Computed values

SnVSb (Fmmm, orthorhombic) / r2SCAN / shear modulus G: 61.3 GPa / elastic modulus (E): 146 GPa / lateral contraction ratio ν: 0.19 / crystal density: 7.77 g/cm3 / bulk modulus B: 78.2 GPa / universal anisotropy index A^U: 0.19
ZnPt2Pd4 (C2/m, monoclinic) / r2SCAN / shear modulus G: 57.1 GPa / elastic modulus (E): 157 GPa / lateral contraction ratio ν: 0.37 / crystal density: 14.2 g/cm3 / bulk modulus B: 201 GPa / universal anisotropy index A^U: 1.2
CaCu5-type Ni5Y / r2SCAN / shear modulus G: 78.5 GPa / elastic modulus (E): 203 GPa / lateral contraction ratio ν: 0.29 / crystal density: 7.99 g/cm3 / bulk modulus B: 164 GPa / universal anisotropy index A^U: 0.11; vs observed: density = 7.76 g/cm³ (CaCu5 type, X-ray density from lattice constants)
BaZn(SO4)2 (P-3) / r2SCAN / shear modulus G: 32.0 GPa / elastic modulus (E): 77.9 GPa / lateral contraction ratio ν: 0.22 / crystal density: 4.10 g/cm3 / bulk modulus B: 46.0 GPa / universal anisotropy index A^U: 0.16
C8H24FeN2Se10Sn4 (I-4, tetragonal) / r2SCAN+rVV10 / shear modulus G: 7.5 GPa / elastic modulus (E): 19.2 GPa / lateral contraction ratio ν: 0.28 / crystal density: 3.30 g/cm3 / bulk modulus B: 14.6 GPa / universal anisotropy index A^U: 1.0
C8H8Cl2CoN4 (I4122, tetragonal) / r2SCAN+rVV10 / shear modulus G: 11.8 GPa / elastic modulus (E): 30.0 GPa / lateral contraction ratio ν: 0.27 / crystal density: 1.84 g/cm3 / bulk modulus B: 18.3 GPa / universal anisotropy index A^U: 0.84
Pt5InSi (P4/mmm) / r2SCAN / shear modulus G: 74.9 GPa / elastic modulus (E): 202 GPa / lateral contraction ratio ν: 0.35 / crystal density: 16.7 g/cm3 / bulk modulus B: 221 GPa / universal anisotropy index A^U: 0.56
Ti3Sc2Si4 (P21/c, monoclinic) / r2SCAN / shear modulus G: 90.7 GPa / elastic modulus (E): 220 GPa / lateral contraction ratio ν: 0.22 / crystal density: 3.88 g/cm3 / bulk modulus B: 129 GPa / universal anisotropy index A^U: 0.10
Al3Sr3Si2 (Cmcm, orthorhombic) / r2SCAN / shear modulus G: 34.4 GPa / elastic modulus (E): 82.9 GPa / lateral contraction ratio ν: 0.21 / crystal density: 3.10 g/cm3 / bulk modulus B: 46.7 GPa / universal anisotropy index A^U: 0.16
In3Y9C2 (P-3m1, trigonal) / r2SCAN / shear modulus G: 51.8 GPa / elastic modulus (E): 123 GPa / lateral contraction ratio ν: 0.19 / crystal density: 5.47 g/cm3 / bulk modulus B: 66.5 GPa / universal anisotropy index A^U: 0.04
δ′-SrSiO3 (P21/c) / r2SCAN / shear modulus G: 45.1 GPa / elastic modulus (E): 115 GPa / lateral contraction ratio ν: 0.28 / crystal density: 3.98 g/cm3 / bulk modulus B: 85.4 GPa / universal anisotropy index A^U: 0.25; vs observed: SrSiO3 (Pm-3m): bulk modulus = 211 GPa (diamond-anvil cell P-V data); SrSiO3 (hexagonal SrSiO3): density = 3.65 g/cm³ (single crystal)
Fe(SeO3)2 (P21/c) / r2SCAN+U / shear modulus G: 19.7 GPa / elastic modulus (E): 47.9 GPa / lateral contraction ratio ν: 0.22 / crystal density: 3.86 g/cm3 / bulk modulus B: 24.4 GPa / universal anisotropy index A^U: 4.8
InMnCu2Se4 (I-42m, tetragonal) / r2SCAN / shear modulus G: 16.4 GPa / elastic modulus (E): 45.2 GPa / lateral contraction ratio ν: 0.38 / crystal density: 5.44 g/cm3 / bulk modulus B: 60.9 GPa / universal anisotropy index A^U: 1.1
Ga6RuNiBa2 (R-3m, rhombohedral) / r2SCAN / shear modulus G: 39.1 GPa / elastic modulus (E): 100 GPa / lateral contraction ratio ν: 0.28 / crystal density: 6.60 g/cm3 / bulk modulus B: 75.8 GPa / universal anisotropy index A^U: 1.3
RbCaSb (P4/nmm) / r2SCAN+rVV10 / shear modulus G: 10.3 GPa / elastic modulus (E): 26.4 GPa / lateral contraction ratio ν: 0.29 / crystal density: 3.40 g/cm3 / bulk modulus B: 20.5 GPa / universal anisotropy index A^U: 1.0
Al2BaO4 (P6322, hexagonal) / r2SCAN / shear modulus G: 40.1 GPa / elastic modulus (E): 105 GPa / lateral contraction ratio ν: 0.31 / crystal density: 4.07 g/cm3 / bulk modulus B: 92.9 GPa / universal anisotropy index A^U: 0.72; vs observed: Al2BaO4 (P63): density = 3.99 g/cm³
AlCu6Si (Pmm2, orthorhombic) / r2SCAN / shear modulus G: 64.1 GPa / elastic modulus (E): 169 GPa / lateral contraction ratio ν: 0.32 / crystal density: 7.66 g/cm3 / bulk modulus B: 157 GPa / universal anisotropy index A^U: 0.15
GdH2Br (R-3m) / r2SCAN+rVV10 / shear modulus G: 24.6 GPa / elastic modulus (E): 61.0 GPa / lateral contraction ratio ν: 0.24 / crystal density: 6.19 g/cm3 / bulk modulus B: 32.5 GPa / universal anisotropy index A^U: 4.2
Pb3NiZr5 (P63/mcm, hexagonal) / r2SCAN / shear modulus G: 60.7 GPa / elastic modulus (E): 153 GPa / lateral contraction ratio ν: 0.26 / crystal density: 9.63 g/cm3 / bulk modulus B: 108 GPa / universal anisotropy index A^U: 0.03
InAsSe (Pnma, orthorhombic) / r2SCAN+rVV10 / shear modulus G: 13.1 GPa / elastic modulus (E): 33.0 GPa / lateral contraction ratio ν: 0.26 / crystal density: 5.56 g/cm3 / bulk modulus B: 20.2 GPa / universal anisotropy index A^U: 7.3
Zn2LaCa2 (Cmcm, orthorhombic) / r2SCAN / shear modulus G: 17.6 GPa / elastic modulus (E): 44.3 GPa / lateral contraction ratio ν: 0.26 / crystal density: 4.07 g/cm3 / bulk modulus B: 30.7 GPa / universal anisotropy index A^U: 0.34
MgInTe2 (R-3m) / r2SCAN+rVV10 / shear modulus G: 28.3 GPa / elastic modulus (E): 71.3 GPa / lateral contraction ratio ν: 0.26 / crystal density: 5.85 g/cm3 / bulk modulus B: 49.8 GPa / universal anisotropy index A^U: 0.34
Rh2O3(II)-type Ga2O3 / r2SCAN / shear modulus G: 108 GPa / elastic modulus (E): 281 GPa / lateral contraction ratio ν: 0.30 / crystal density: 6.63 g/cm3 / bulk modulus B: 235 GPa / universal anisotropy index A^U: 0.26; vs observed: Ga2O3 (C2/m): Poisson's ratio = 0.31 (single crystal, resonant ultrasound spectroscopy); Ga2O3 (hexagonal): density = 6440 kg/m³, or 6.44 g/cm³; Ga2O3 (β, C2/m): shear modulus = 88 GPa (single crystal), Young's modulus = 261 GPa (single crystal, nanomechanical resonators), bulk modulus = 202 GPa
Ru5V3 (Cmmm, orthorhombic) / r2SCAN / shear modulus G: 117 GPa / elastic modulus (E): 308 GPa / lateral contraction ratio ν: 0.32 / crystal density: 10.1 g/cm3 / bulk modulus B: 282 GPa / universal anisotropy index A^U: 0.77
ScY2Te3 (Immm, orthorhombic) / r2SCAN+rVV10 / shear modulus G: 28.9 GPa / elastic modulus (E): 75.9 GPa / lateral contraction ratio ν: 0.32 / crystal density: 6.05 g/cm3 / bulk modulus B: 68.4 GPa / universal anisotropy index A^U: 4.8
NiTb3Si2 (Pnma, orthorhombic) / r2SCAN / shear modulus G: 49.1 GPa / elastic modulus (E): 123 GPa / lateral contraction ratio ν: 0.25 / crystal density: 7.46 g/cm3 / bulk modulus B: 81.8 GPa / universal anisotropy index A^U: 0.42
Pt3SmB (P4mm, tetragonal) / r2SCAN / shear modulus G: 65.8 GPa / elastic modulus (E): 177 GPa / lateral contraction ratio ν: 0.35 / crystal density: 15.4 g/cm3 / bulk modulus B: 191 GPa / universal anisotropy index A^U: 0.51
Al3Au4MgSr2 (P-4m2, tetragonal) / r2SCAN / shear modulus G: 20.7 GPa / elastic modulus (E): 56.8 GPa / lateral contraction ratio ν: 0.37 / crystal density: 8.11 g/cm3 / bulk modulus B: 74.8 GPa / universal anisotropy index A^U: 0.63
Cu3Y3Sb4 (I-43d, cubic) / r2SCAN / shear modulus G: 54.4 GPa / elastic modulus (E): 134 GPa / lateral contraction ratio ν: 0.23 / crystal density: 7.16 g/cm3 / bulk modulus B: 82.1 GPa / universal anisotropy index A^U: 0.00
K2ThF6 (P-62m) / r2SCAN / shear modulus G: 22.0 GPa / elastic modulus (E): 57.5 GPa / lateral contraction ratio ν: 0.31 / crystal density: 4.95 g/cm3 / bulk modulus B: 49.0 GPa / universal anisotropy index A^U: 0.87; vs observed: density = 4910 kg/m³, or 4.91 g/cm³ (hexagonal)
PtNi3 (P4/mmm, tetragonal) / r2SCAN / shear modulus G: 92.0 GPa / elastic modulus (E): 243 GPa / lateral contraction ratio ν: 0.32 / crystal density: 12.9 g/cm3 / bulk modulus B: 222 GPa / universal anisotropy index A^U: 0.89
SrMnPdAs2 (I-4m2) / r2SCAN / shear modulus G: 25.4 GPa / elastic modulus (E): 67.0 GPa / lateral contraction ratio ν: 0.32 / crystal density: 6.38 g/cm3 / bulk modulus B: 58.0 GPa / universal anisotropy index A^U: 1.2